First-principles data

Q: What does r2SCAN give for CoMg2Ge2 in C2/m, #12?
A: The mean atomic volume is 16.7 Å³ per atom.

Q: What does r2SCAN give for Zn3Pt4Ca2 in Cmce, #64 (remark: metallic, and in good metals electrons carry most of the heat)?
A: The B/G is 2.96, the longitudinal acoustic velocity is 3.98 km/s, the shear wave velocity is 1.92 km/s, the average speed of sound is 2.16 km/s, the Debye temperature TD is 247 K and the κ_min is 0.64 W/mK.

Task: estimate the r2SCAN result for ordered In0.4Ga0.6 in R-3m, #166.
Answer: unscreened Drude plasma energy 9.61 eV, unscreened plasma energy (minimum over polarisation directions) 8.50 eV, lowest plasmon energy ħω_pl 12.36 eV, LSPR quality factor −ε′/ε″ (λ = 633 nm) 1.2, solar energy absorption of an opaque layer 15 % and daylight transmission at 10 nm thickness 10 %

Task: estimate the r2SCAN result for AlGaZn2Ag in P2_1/m, #11.
Answer: density of electronic states at εF 0.25 per eV per atom

Q: What does r2SCAN+rVV10 give for C10H12N2O7 in P1?
A: The electron DOS effective mass is 5.2 mₑ, the NC (300 K) is 3e+20 cm⁻³, the CB1–CB2 separation is 0.92 eV, the effective mass of a hole (m*h) is 6.0 mₑ, the mh* (DOS) is 7.7 mₑ and the hole effective density of states (Nv) at 300 K is 5.3e+20 cm⁻³.

Task: estimate the r2SCAN+rVV10 result for HfPuCl6 in C2/m, #12.
Answer: Fermi-level DOS including spin-orbit effects 0.20 per eV per atom

Task: estimate the r2SCAN result for Sn4Ag3MgSr2 in P-4m2, #115.
Answer: absorption cross section per particle volume (C_abs/V) for a small sphere immersed in water, 400 to 700 nm 19 μm²/μm³ and absorption cross section per particle volume (C_abs/V) for a small sphere immersed in water, 700 to 1350 nm 7.5 μm²/μm³

Task: estimate the r2SCAN result for Ni2CoFe in Cmmm, #65.
Answer: μ_Fe 3.02 μB, μ_Co 2.01 μB and μ_Ni 0.79 μB

Task: estimate the HSE06 result for Rb2VI5 in Cm.
Answer: calculated band gap Eg 1.90 eV

Q: What does r2SCAN give for Zn2Mg6Sr in P4/mmm, #123?
A: The average QTAIM charge of Sr is 1.34 e, the average QTAIM charge of Mg is 0.45 e and the average QTAIM charge of Zn is -2.02 e.

Task: estimate the r2SCAN result for AlNiHf in P-62m, #189.
Answer: number of electrons in occupied 5d states per Hf atom 3.1, centre of gravity of the occupied Hf 5d states with respect to the Fermi energy -2.58 eV, number of electrons in occupied 3d states per Ni atom 8.8, centre of gravity of the occupied Ni 3d states with respect to the Fermi energy -2.48 eV, number of electrons in occupied 3p states per Al atom 2.5 and centre of gravity of the occupied Al 3p states with respect to the Fermi energy -3.22 eV

Task: estimate the r2SCAN+rVV10 result for PdLaSb2 in P4/nmm, #129.
Answer: modulus of rigidity 30.4 GPa, Young's modulus (Y) 79.9 GPa, negative ratio of transverse to axial strain 0.31, crystal density 7.93 g cm⁻³, bulk modulus 71.5 GPa and Ranganathan–Ostoja-Starzewski anisotropy index 0.07

Q: What does r2SCAN give for ScCuNd2S5 in Cmc2_1, #36 (remark: 4f levels left out)?
A: The distance to the convex hull is 4 meV/atom and the crystal density is 5.03 g cm⁻³.

Task: estimate the r2SCAN result for Eu5O10Se2I3 in C2/m, #12.
Answer: E_form -2.23 eV per atom

Task: estimate the r2SCAN result for Pb4Tl3 in I4/mmm, #139.
Answer: Tl 6s projected DOS at the Fermi level (states/eV per Tl atom) 0.077, Tl 6p projected DOS at the Fermi level (states/eV per Tl atom) 0.33, Pb 6s projected DOS at the Fermi level (states/eV per Pb atom) 0.058 and Pb 6p projected DOS at the Fermi level (states/eV per Pb atom) 0.38

Measurements on Mg2TiO4 (alloy, Fd-3m) find a bulk modulus of 175 GPa (synchrotron XRD in diamond-anvil cell to 14.9 GPa).
Q: What does r2SCAN give for magnesium orthotitanate (Mg2TiO4) in Pbam, #55?
A: The pressure coefficient of the band gap dE_g/dP is 7.1 meV/GPa, the calculated hydrostatic deformation potential of the gap (dE_g/dlnV) is -1.12 eV, the calculated rate of change of the minimum vertical gap with the natural logarithm of volume is -1.12 eV and the bulk modulus is 159 GPa.

Task: estimate the r2SCAN+rVV10 result for UYPo4 in Imm2, #44.
Answer: magnitude of the U spin magnetic moment with spin-orbit coupling 2.37 μB

Q: What does r2SCAN give for CaRhGe3 in I4mm?
A: The absorption cross section per particle volume (C_abs/V) for a small sphere immersed in water, 400 to 700 nm is 17 μm²/μm³ and the absorption cross section per particle volume (C_abs/V) for a small sphere immersed in water, 700 to 1350 nm is 3.8 μm²/μm³.

Q: What does r2SCAN give for Zn4Pt3RhLa2 in P-4m2, #115?
A: The average QTAIM charge of La is 1.68 e, the average QTAIM charge of Rh is -0.67 e, the average QTAIM charge of Pt is -1.28 e and the average QTAIM charge of Zn is 0.28 e.

Q: What does r2SCAN give for Al3RhY4 in Pmm2, #25?
A: The density of electronic states at εF is 0.74 per eV per atom.

Task: estimate the r2SCAN with spin–orbit coupling result for SrS3O9 in P2_1, #4.
Answer: spin-splitting energy ΔE (VB) 0.00 meV and conduction-electron spin splitting 0.00 meV

Q: What does r2SCAN+rVV10 give for the Mössbauer hyperfine parameters of 121Sb in Sb(CH3)(N3)2 in P-1, #2?
A: The Sb isomer shift relative to InSb is -4.97 mm/s, the Sb quadrupole coupling constant is 31.53 mm/s, the antimony electric field gradient (Vzz) is -71.9 ×10²¹ V/m² and the ηQ(Sb) is 0.20.

Q: What does r2SCAN give for In2PtCa in Cmcm, #63?
A: The Ca 3d projected DOS at the Fermi level (states/eV per Ca atom) is 0.29, the Pt 5d projected DOS at the Fermi level (states/eV per Pt atom) is 0.18, the In 5s projected DOS at the Fermi level (states/eV per In atom) is 0.053 and the In 5p projected DOS at the Fermi level (states/eV per In atom) is 0.43.

Task: estimate the r2SCAN result for Ba2Mg2Zn in C2/c.
Answer: μ_Ba 0.04 μB